Within GFN1-xTB (tight binding), monoclinic SnSi3GeC3 [Cm, monoclinic] is found to have a volume of 14.5 Å³/atom.
tetragonal ThGaSi [I-4m2, tetragonal] was studied in MACE-MPA-0 (machine-learned potential), where its volume equals 21.3 Å³/atom.
In2SbP [P-4m2] was studied in PBE+D3, where its volume equals 31.0 Å³/atom.
Within SevenNet-l3i5 (machine-learned potential), hexagonal ordered Mg0.5Zn0.5Se [P6_3mc, hexagonal] is found to have a volume of 25.4 Å³/atom.
LaNiAlSb [Pmn21] was studied in SevenNet-l3i5 (machine-learned potential), where its volume equals 22.5 Å³/atom.
monoclinic Al3InGa2Se4S2 [Cm, monoclinic] was studied in PET-OMat-S+D3(BJ) (machine-learned potential), where its volume equals 24.3 Å³/atom.
Within SevenNet-0 (machine-learned potential), C14 CaMg2 is found to have a volume of 28.4 Å³/atom. Experiment gives it a volume of 28.62 Å³/atom (diffraction).
Within PET-OMAD-S (machine-learned potential), monoclinic ordered CdS0.25Se0.75 [Cm, monoclinic] is found to have a volume of 27.3 Å³/atom.
Within BLYP, monoclinic Ni3Cu2Ag3Sn4 [P2/m, monoclinic] (remark: doubtful: it relaxed to a cell whose proportions differ from the given one's by over 8%) is found to have a volume of 19.0 Å³/atom.
hexagonal LaPrZn6Si4 [P6/mmm, hexagonal] was studied in DFT-PBEsol, where its volume equals 17.3 Å³/atom.
rhombohedral Fe3Ni2 [R-3m, rhombohedral] was studied in WC, where its volume equals 11.1 Å³/atom.
Within r²SCAN+D3(BJ), monoclinic HfPtS4 [P2/m, monoclinic] is found to have a volume of 20.5 Å³/atom.